Compound, Symmetry, Case, Method, Remark, Result, measured
Ti4Ni7MgO16, R-3m, -, DFT-HSE06, -, heat of formation -2.33 eV atom⁻¹, -
AlCo2B2, Pmmm, -, DFT-r2SCAN, -, volume per atom 8.9 Å³/atom, -
Be5Hg2Mg3F20, Fddd, -, DFT-HSE06, -, theoretical bandgap 6.00 eV, -
Ca2VO4Cl, Pbcm, -, DFT-r2SCAN, -, K0 64 GPa, -
boron nitride, P-3c1, -, r2SCAN+D4, -, volume per atom 9.1 Å³/atom, BN (F-43m): volume = 5.91 Å³/atom (diffraction)
AlHoTeO6, P312, -, r2SCAN+rVV10, -, volume per atom 11.6 Å³/atom, -
Ta2HfZnO8, C2/c, -, DFT-r2SCAN, -, magnetic moment 0.00 μB per atom, -
Zn3Ni2La, P6/mmm, -, DFT-r2SCAN, -, mass density 7.76 g cm⁻³; energy relative to competing phases 14 meV/atom; cohesive energy 3.30 eV atom⁻¹; D(EF) 0.67 per eV per atom, -
In2Se3, P31m, -, r2SCAN+rVV10, -, volume per atom 26.9 Å³/atom, In2Se3 (R-3m): volume = 27.85 Å³/atom (diffraction)
SnGe2O6, C2/c, -, DFT-r2SCAN, -, mass density 5.00 g cm⁻³; cohesive energy 4.88 eV atom⁻¹, -
MoSn2Be3Ag6Te11Br, Cm, -, r2SCAN+rVV10, -, volume per atom 29.3 Å³/atom, -
TiCu2BaS4, Ama2, -, DFT-HSE06, -, theoretical direct band gap 2.44 eV; theoretical band gap in the presence of spin-orbit coupling 2.36 eV, -
Hf2Sr5N6, C2/m, (11-1) surface plane, DFT-r2SCAN, perhaps lowered by a distortion, surface formation energy 0.50 J/m^2, -
Co2SeO6Te, R3, -, r2SCAN+U+rVV10, -, magnetic moment 0.00 μB per atom, -
Mn16Ni47B, I4/mmm, -, DFT-r2SCAN, -, rigidity modulus 95 GPa; Young's modulus E 244 GPa, -
Zr8C6Bi5, P2/m, -, DFT-r2SCAN, -, heat of formation -0.72 eV atom⁻¹, -